First-principles data

| compound | space group | experiment | functional | remark | ΔEf [eV atom⁻¹] |
|---|---|---|---|---|---|
| trigonal Ga2AlAs3 | P3m1, No. 156 | - | r2SCAN | - | -0.51 |
| orthorhombic Nb2MnSi6 | C222, No. 21 | - | MACE-MPA-0 (machine-learned potential) | - | -0.42 |
| TiSn2S6 | C2/m | - | PET-OMAD-S+D3(BJ) (machine-learned potential) | - | -0.83 |
| rutile SnO2 | P42/mnm | formation enthalpy -580.8 kJ/mol, or -2.0066 eV/atom (298 K, combustion calorimetry) | PBE | - | -1.64 |
| monoclinic ordered In0.2Ga0.4Al0.4Sb | Cm, No. 8 | - | PBE | - | -0.16 |
| H4MgCdO4 | C2/m | - | SevenNet-l3i5+D3(BJ) (machine-learned potential) | - | -1.41 |
| rhombohedral Li3SbS3 | R-3, No. 148 | - | PBE | - | -0.97 |
| lautite (CuAsS) | - | formation enthalpy -64.3 kJ/mol (at 298 K, by electromotive force measurements) | SevenNet-l3i5 (machine-learned potential) | - | -0.18 |
| trigonal HfPt2S6 | P-31m, No. 162 | - | PBEsol | doubtful: it includes the strain energy of another functional's geometry | -0.82 |
| orthorhombic Cs2SiP2 | Ibam, No. 72 | - | PBE+D3(BJ) | doubtful: it includes the strain energy of another functional's geometry | -0.50 |
| TiZr2N3 | P-3m1 | - | AM05 | doubtful: it includes the strain energy of another functional's geometry | -1.80 |
| NaTl-type LiCd | - | - | BLYP | doubtful: it includes the strain energy of another functional's geometry | -0.28 |
| hexagonal La3Y | P6_3/mmc, No. 194 | - | PET-OMAD-S (machine-learned potential) | doubtful: it relaxed to a cell whose proportions differ from the given one's by over 8% | 0.05 |
| orthorhombic PdNiGeSi | Pmm2, No. 25 | - | PBEsol | - | -0.41 |
| trigonal TaNbCN | P3m1, No. 156 | - | PET-OMAD-S (machine-learned potential) | - | -1.00 |
| Ca6AsNSb2 | Fm-3m | - | WC | - | -1.19 |